First-principles data

Compound; Space group; Case; Functional; Remark; Volume [Å3/atom]; measured
tetragonal Au6Cu; P4/mmm; -; r²SCAN+rVV10; -; 17.8; -
rhombohedral AuCu2Ni; R3m; -; HISS; doubtful; 13.7; -
orthorhombic GaInN4Y2; Amm2; -; DFT-PBEsol; -; 15.5; -
Sr2SbAsH2; Pm; -; r²SCAN+D3(BJ)-ATM+SOC; -; 24.1; -
hexagonal KSbZn; P6_3/mmc; -; DFT-r2SCAN; -; 31.2; volume 31.24 Å³/atom (diffraction)
tetragonal BaInSnZn2; I-4m2; -; DFT-PBEsol; -; 24.4; -
MoPt; Pmma; +1% uniaxial strain along [001]; DFT-r2SCAN; -; 15.2; -
tetragonal AgCd2InS4; I-42m; -3% (001) biaxial strain; DFT-PBEsol; -; 23.8; -
rhombohedral CdPb4STe4; R-3m; +2% [1-100] uniaxial strain; DFT-PBEsol; -; 30.6; -
cubic AlCo7; Fm-3m; +1.5% [001] uniaxial strain; DFT-HSE06; -; 11.7; -
In2Al2AsSb3; P-4m2; -; MS1; -; 30.8; -
rhombohedral Cd3Hg2Se5; R3m; -; PBEsol+D3(BJ); -; 28.3; -
L12-ordered Fe3Pt; -; +2.4% (110) biaxial strain; TM; -; 12.9; unstrained Fe3Pt (Pm-3m): volume 14.49 Å³/atom (diffraction)
orthorhombic CuPt5; Cmmm; -; EAM (force field); -; 14.3; -
trigonal CN4Ta2W3; P3m1; -; DFT (LDA); -; 10.2; -
monoclinic Ag2SSe3Y2; Cm; at a pressure of 6 GPa; optB88-vdW; -; 22.7; -